We ran r²SCAN on orthorhombic Sr<sub>3</sub>PbO<sub>4</sub> [Amm2, #38] ((100)-plane biaxial strain: +4.5%, cell clamped out of plane) (remark: without LO-TO splitting) and found that its top zone-centre optical mode is 305 cm⁻¹.

When tetragonal Ag<sub>2</sub>NaAsSe<sub>4</sub> [I-4, #82] is calculated with SevenNet-0 (machine-learned potential) (remark: without LO-TO splitting), the top zone-centre optical mode is 240 cm⁻¹.

We ran GGA-PBEsol on tetragonal Hf<sub>4</sub>WCr [P4/mmm, #123] (remark: without LO-TO splitting) and found that its top zone-centre optical mode is 163 cm⁻¹.

We ran HISS+SOC on BaCu2Se2 [P-3m1] (on the lattice of SrCu2Se2) (remark: without LO-TO splitting) and found that its top zone-centre optical mode is 207 cm⁻¹.

We ran r²SCAN+rVV10 on GaSb3Se4Te2 [R3m] (+1.6% biaxial strain in the (0001) plane) (remark: without LO-TO splitting) and found that its top zone-centre optical mode is 197 cm⁻¹.

When stannite-type copper cadmium tin sulfide (+3.6% [100] uniaxial strain) is calculated with BEEF-vdW (remark: without LO-TO splitting), the top zone-centre optical mode is 314 cm⁻¹.

We ran MACE-MPA-0 (machine-learned potential) on rhombohedral In<sub>2</sub>B<sub>5</sub>Sb<sub>7</sub> [R3m, #160] (remark: without LO-TO splitting) and found that its top zone-centre optical mode is 493 cm⁻¹.

When rhombohedral Pb<sub>4</sub>SSe<sub>2</sub>Te [R3m, #160] ((11-20) biaxial strain, ε = +1.5%) is calculated with GGA-PBEsol (remark: without LO-TO splitting), the top zone-centre optical mode is 192 cm⁻¹.

We ran r²SCAN on MgP2 [Pna21] (remark: without LO-TO splitting) and found that its top zone-centre optical mode is 466 cm⁻¹.

We ran GGA-PBEsol on monoclinic ordered GeS<sub>0.5</sub>Te<sub>0.5</sub> [Cm, #8] ((001) biaxial strain, ε = -1%) (remark: without LO-TO splitting) and found that its top zone-centre optical mode is 206 cm⁻¹.

We ran HSE on Heusler Co2MnGa [Fm-3m] (+4.5% uniaxial strain along [111], other dimensions held) (remark: doubtful; without LO-TO splitting) and found that its top zone-centre optical mode is 246 cm⁻¹. Experiment gives Co2MnGa (Fm-3m) a highest zone-centre phonon of 260 cm⁻¹ (film, room-temperature infrared reflectance and transmittance).

We ran HSE on tetragonal Zr<sub>2</sub>PtH<sub>2</sub> [I4/mmm, #139] (remark: without LO-TO splitting) and found that its top zone-centre optical mode is 1157 cm⁻¹.

When monoclinic Na<sub>2</sub>AcYS<sub>4</sub> [P2/m, #10] (at 3 GPa) is calculated with HSE (remark: without LO-TO splitting), the top zone-centre optical mode is 290 cm⁻¹.

When wurtzite InAs [P63mc] (+2% uniaxial strain along [11-20]) is calculated with vdW-DF3-opt2 (remark: without LO-TO splitting), the top zone-centre optical mode is 203 cm⁻¹. In the lab, InAs (P63mc) shows a highest zone-centre phonon of 217.2 cm⁻¹ (nanostructure, 78 K, Raman scattering).

We ran r²SCAN on tetragonal NbAu<sub>2</sub> [I4/mmm, #139] (remark: without LO-TO splitting) and found that its top zone-centre optical mode is 195 cm⁻¹.

We ran rVV10 on orthorhombic H<sub>5</sub>NBr<sub>2</sub> [Imm2, #44] (remark: without LO-TO splitting) and found that its top zone-centre optical mode is 3145 cm⁻¹.